{"compound": "CrCa2SbO6", "space_group": "No. 12", "system": "FM configuration", "method": "optPBE-vdW", "volume [Å³ per atom]": 11.9}
{"compound": "ordered Ge0.2Si0.8", "space_group": "No. 44", "method": "GGA-PBEsol", "volume [Å³ per atom]": 20.5}
{"compound": "Pt5Zn3", "space_group": "Cmmm", "system": "-1% uniaxial strain along [001]", "method": "MACE-MPA-0 (machine-learned potential)", "volume [Å³ per atom]": 14.8}
{"compound": "ZnCd2PbSe4", "space_group": "No. 8", "system": "(010)-plane biaxial strain: +1.6%", "method": "HSE", "volume [Å³ per atom]": 29.7}
{"compound": "Al2NiNd", "space_group": "No. 63", "method": "GGA-PBEsol", "volume [Å³ per atom]": 18.2}
{"compound": "AlGa7P2Sb6", "space_group": "No. 160", "method": "r²SCAN", "volume [Å³ per atom]": 26.7}
{"compound": "Ti4Ir2Si3Ge", "space_group": "Cm", "method": "r²SCAN", "volume [Å³ per atom]": 14.8}
{"compound": "CdPb3Se4", "space_group": "No. 123", "system": "(100)-plane biaxial strain: +2%", "method": "r²SCAN-L", "volume [Å³ per atom]": 29.0}
{"compound": "Sn2Pd7InAu2", "space_group": "No. 8", "system": "P = 10 GPa", "method": "PET-MAD-S 1.6 (machine-learned potential)", "volume [Å³ per atom]": 15.7}
{"compound": "Al6Fe5", "space_group": "No. 71", "system": "(010)-plane biaxial strain: +0.5%", "method": "GGA-PBEsol", "volume [Å³ per atom]": 12.7}
{"compound": "MgCaSr2Cl8", "space_group": "No. 65", "method": "MACE-MPA-0 (machine-learned potential)", "volume [Å³ per atom]": 29.9}
{"compound": "Pt3W2", "space_group": "No. 139", "method": "GGA-PBEsol", "volume [Å³ per atom]": 15.1}
{"compound": "Ga4GeSb2Te", "space_group": "Fmm2", "system": "Fmm2 order", "method": "r²SCAN", "volume [Å³ per atom]": 27.7}
{"compound": "CaSb", "space_group": "P63/mmc", "system": "+1.5% biaxial strain in the (0001) plane", "method": "PET-OMat-S (machine-learned potential)", "volume [Å³ per atom]": 33.8}
{"compound": "MnNi3Y2Ge4", "space_group": "No. 115", "method": "r²SCAN", "remark": "doubtful", "volume [Å³ per atom]": 16.3}
{"compound": "RhSb2", "space_group": "No. 14", "system": "-2.4% [100] uniaxial strain", "method": "r²SCAN", "volume [Å³ per atom]": 21.9, "experimental value": "unstrained RhSb2 (P21/c): volume 21.58 Å³/atom (diffraction)"}
{"compound": "Cu2IrCoHf2Sc2", "space_group": "No. 115", "system": "(100)-plane biaxial strain: +3%", "method": "r²SCAN", "volume [Å³ per atom]": 16.9}
{"compound": "K2TaAlO6", "space_group": "Fm-3m", "system": "-1.5% uniaxial strain along [001]", "method": "HISS", "volume [Å³ per atom]": 11.6}
{"compound": "Zn3Sc2Si", "space_group": "No. 69", "method": "HSE", "volume [Å³ per atom]": 17.1}
{"compound": "V2HfC2", "space_group": "No. 5", "method": "GGA-PBEsol", "volume [Å³ per atom]": 11.9}
{"compound": "GaRhSc", "space_group": "No. 62", "method": "r²SCAN+SOC", "volume [Å³ per atom]": 16.9}
{"compound": "NiFe7", "space_group": "No. 65", "system": "(001)-plane biaxial strain: +1.2%", "method": "GGA-PBEsol", "volume [Å³ per atom]": 11.0}
{"compound": "GaCo6MgC2", "space_group": "No. 225", "system": "-1.5% [111] uniaxial strain", "method": "GGA-PBEsol", "volume [Å³ per atom]": 10.1}
{"compound": "Cd2Ge3", "space_group": "No. 12", "method": "HSE12s", "volume [Å³ per atom]": 21.1}
{"compound": "ZnPbTe2", "space_group": "No. 160", "system": "(0001)-plane biaxial strain: +1%", "method": "HSE06+D3", "volume [Å³ per atom]": 35.5}
{"compound": "Au2SrGeO4", "space_group": "No. 23", "system": "-1% [010] uniaxial strain", "method": "GGA-PBEsol", "volume [Å³ per atom]": 15.9}
{"compound": "Pt6TaHf2Sc3", "space_group": "No. 65", "method": "HSE", "volume [Å³ per atom]": 18.0}
{"compound": "Y2Co2CIn2", "space_group": "C2/m", "system": "at 2.5 GPa", "method": "r²SCAN", "volume [Å³ per atom]": 18.2}
{"compound": "AuNi2InSn4", "space_group": "P-3m1", "system": "+0.5% biaxial strain in the (11-20) plane", "method": "r²SCAN", "volume [Å³ per atom]": 20.8}
{"compound": "WVNb2", "space_group": "No. 123", "method": "HSE", "volume [Å³ per atom]": 16.1}
{"compound": "MgPb2Sn2S5", "space_group": "R3m", "method": "r²SCAN", "volume [Å³ per atom]": 24.0}
{"compound": "AgPd2RhMg4", "space_group": "No. 166", "system": "(0001)-plane biaxial strain: +1%", "method": "GGA-PBEsol", "volume [Å³ per atom]": 16.0}